Benchmark for RbGd(SO4)2·H2O (P21/c)

Volume: calculated: DFT (r2SCAN) 13.05 Å³/atom | experiment: 13.02 Å³/atom (diffraction)